Lattice constant c: calculated and measured

### ErOs2Si2 (I4/mmm)
| source | value | notes |
|---|---|---|
| GGA-PBEsol | 9.659 Å | calculated |
| measured | 9.627 Å | diffraction |

### layered perovskite LiLaTiO4
| source | value | notes |
|---|---|---|
| GGA-PBE | 12.34 Å | calculated |
| HSE | 12.23 Å | calculated |
| measured | 12.083 Å | Ruddlesden-Popper type |

### defect chalcopyrite ZnGa2S4
| source | value | notes |
|---|---|---|
| r2SCAN+D3(BJ) | 10.33 Å | calculated |
| GGA-PBEsol | 10.32 Å | calculated |
| revPBE+D3 | 10.3 Å | calculated |
| GGA-PBE | 10.51 Å | calculated |
| LDA | 10.22 Å | calculated |
| measured | 10.44 Å | defect chalcopyrite, 298 K, structure assignment uncertain |
| measured | 10.4 Å | - |

### BaCd2Ge2 (I4/mmm)
| source | value | notes |
|---|---|---|
| GGA-PBEsol | 11.24 Å | calculated |
| measured | 11.44 Å | 298 K, diffraction |

### BaPdGe3 (I4mm)
| source | value | notes |
|---|---|---|
| r²SCAN | 10.36 Å | calculated |
| measured | 10.365 Å | single crystal, single-crystal X-ray diffraction |

### Li3CuO3 (P42/mnm)
| source | value | notes |
|---|---|---|
| GGA-PBE | 3.611 Å | calculated |
| measured | 3.58 Å | Li3AuO3 type, powder, X-ray diffraction |

### Ti2P (P-62m)
| source | value | notes |
|---|---|---|
| GGA-PBE | 3.507 Å | calculated |
| r²SCAN | 3.505 Å | calculated |
| GGA-PBEsol | 3.465 Å | calculated |
| measured | 3.462 Å | Fe2P type |

### SrCu2O2 (I41/amd)
| source | value | notes |
|---|---|---|
| GGA-PBE | 9.862 Å | calculated |
| r²SCAN | 9.843 Å | calculated |
| PBE+D3 | 9.822 Å | calculated |
| GGA-PBEsol | 9.751 Å | calculated |
| PBE0 | 9.795 Å | calculated |
| measured | 9.82 Å | - |
| measured | 9.826 Å | powder |